Simulation summary

formula & symmetry & system & method & computed smallest direct gap [eV] & experimental value \\
\hline
CdCl$_{2}$ & R$\bar{3}$m & 2D sheet, 3-layer & HSE06@PBE & 5.008 & bulk CdCl2 (R-3m): band gap = 6.4 eV (single crystal, near-normal-incidence reflectance) \\
Sr$_{2}$AlGeAs & P2$_{1}$/m & (100) face, 14.6-Å-thick slab & GW (G₀W₀@r2SCAN) & 0.982 & - \\
ordered Hg$_{0.5}$Zn$_{0.5}$S & - & slab cut parallel to the (100) plane, slab thickness of about 10 Å, indexed in the ordered cell, S atoms nearest the surface replaced with Te & HISS+SOC & 2.508 & - \\
ordered Ge$_{0.25}$Si$_{0.75}$ & I$\bar{4}$2d & (110) face, 3.9 Å thick hydrogen-passivated film & DFT (PBEsol) & 2.046 & - \\